* KNaSiF6 (space group P312): r²SCAN formation energy -3.36 eV per atom
* hexagonal WMo₃N₄ (space group P6̄m2, #187), -0.8% uniaxial strain along [11-20]: GGA-PBEsol density of states within about 0.2 eV of the Fermi level 0.514 states/eV per atom, energy relative to the unstrained cell 1.080 meV/atom, uniaxial stress, positive in tension -4.564 GPa
* Mg2Cd3SSe4 (space group R3m), +1.5% biaxial strain in the (0001) plane: r²SCAN energy relative to the unstrained cell 3.377 meV/atom, mean in-plane stress, positive in tension 1.316 GPa
* BeZn3Te2S2 (space group C2): HSE calculated band gap 2.98 eV
* tetragonal CdPt₂Ru (space group P4/mmm, #123): r²SCAN volume 15.7 Å³ per atom
* rhombohedral AlInSb₂ (space group R3m, #160), +1.6% uniaxial strain along [11-20]: r²SCAN volume 32.5 Å³ per atom
* tetragonal Sr₄SbBiO (space group I4mm, #107): GGA-PBEsol electron effective mass 0.19 electron masses
* ZnSiPAs (space group I212121): HSE volume 20.3 Å³ per atom
* orthorhombic CuSrO₂, -3% biaxial strain in the (010) plane, other dimensions held: PET-OMAD-S (machine-learned potential) lowest optical phonon at the zone centre (negative if imaginary) 77.77 cm⁻¹
* orthorhombic TaH (tantalum monohydride) (space group Cccm, #66): GGA-PBEsol transverse speed of sound in a polycrystal 2.257 km/s, elastic Debye temperature 349.8 K
* tetragonal AlP (aluminum phosphide) (space group P4₂/mnm, #136), +3% biaxial strain in the (100) plane: GGA-PBEsol volume 21.9 Å³ per atom
* Hf4NbWAl6 (space group C2/m): r²SCAN calculated band gap 0.00 eV
* tetragonal Zr₄GeSi (space group I422, #97): SCAN+rVV10 density of states within about 0.2 eV of the Fermi level 0.458 states/eV per atom
* tetragonal GaPdRuZr (space group I4̄m2, #119): r²SCAN density of states within about 0.2 eV of the Fermi level 0.282 states/eV per atom, mean Fermi velocity 6.641 10⁵ m/s, Drude plasma energy (mean over directions) 4.650 eV, Drude plasma energy (in the basal plane) 1.700 eV, Drude plasma energy (along c) 7.688 eV, resistivity times mean free path, ρλ (mean over directions) 15.99 10⁻¹⁶ Ω m²
* monoclinic Bi₂Ba₂O₂S₃ (space group C2/m, #12): MACE-MPA-0 (machine-learned potential) formation energy -1.57 eV per atom
* trigonal YMgTlCl₆ (space group P312, #149): B3PW91 calculated smallest direct gap 6.272 eV
* trigonal GaInN₂ (space group P3m1, #156): r²SCAN-L calculated band gap 0.38 eV; vs measured: In0.5Ga0.5N (alloy, wurtzite, P63mc): band gap = 1.75 eV (film, 295 K, optical absorption)
* monoclinic AuK₄I₂Cl (space group P2/m, #10): MACE-MPA-0+D3(BJ) (machine-learned potential) lowest optical phonon at the zone centre (negative if imaginary) 25.47 cm⁻¹
* TiSnSe4 (space group C2/m): LDA (remark: doubtful: it includes the strain energy of another functional's geometry) formation energy -0.64 eV per atom
* tetragonal Ta₂TiZrSi₂ (space group I4mm, #107): GGA-PBEsol (remark: doubtful: it relaxed to a cell whose proportions differ from the given one's by over 8%) density of states within about 0.4 eV of the Fermi level 0.556 states/eV per atom, highest zone-centre vibration of the computed cell 395.5 cm⁻¹, energy of mixing from ZrTaSi and TiTaSi in the I4/mmm structure 16.22 meV/atom
* Mg2TiCd (space group P4/mmm): LDA (remark: not the ground state) density of states within about 0.2 eV of the Fermi level 0.937 states/eV per atom, mean Fermi velocity 3.046 10⁵ m/s, largest spin moment on one atom 0.000 μB
* orthorhombic V₃B₄ (space group Immm, #71): HSE03 calculated band gap 0.00 eV
* monoclinic NaK₃Te₄O₁₀ (space group Pm, #6): HSE calculated smallest direct gap 3.400 eV
* tetragonal Lu₂SiSe (space group P4/mmm, #123): PET-OMat-S (machine-learned potential) shear modulus (Hill average) 37.07 GPa, Young's modulus (Hill average) 95.58 GPa, elastic constant C11 108.7 GPa, elastic constant C12 89.98 GPa, elastic constant C13 22.11 GPa, elastic constant C33 194.9 GPa